DFT results

When Hg3SeTe2 [P-3m1] is calculated with PBEsol, the average volume per atom is 26 Å^3/atom.
When Y2InGaO6 [P-6m2] (+1% uniaxial strain along [1-100]) is calculated with PET-OMat-S+D3(BJ) (machine-learned potential), the average volume per atom is 13 Å^3/atom.
When In2ScAlO6 [P-6m2] is calculated with PBE, the average volume per atom is 12 Å^3/atom.
When wurtzite zinc selenide [P63mc] (under uniaxial strain of +0.8% in the [0001] direction) is calculated with PBE, the average volume per atom is 24 Å^3/atom. In experiments on unstrained ZnSe (P63mc), the volume is 22.39 Å³/atom (diffraction).
We ran r2SCAN on MoGa2 [P63/mmc] and found that its average volume per atom is 17 Å^3/atom.
We ran LDA on Ga3AlN4 [Pm] and found that its average volume per atom is 11 Å^3/atom.
When TaNbSe5 [Amm2] is calculated with PBE, the average volume per atom is 29 Å^3/atom.
When Si3GeSn2 [Imm2] is calculated with MS2, the average volume per atom is 25 Å^3/atom.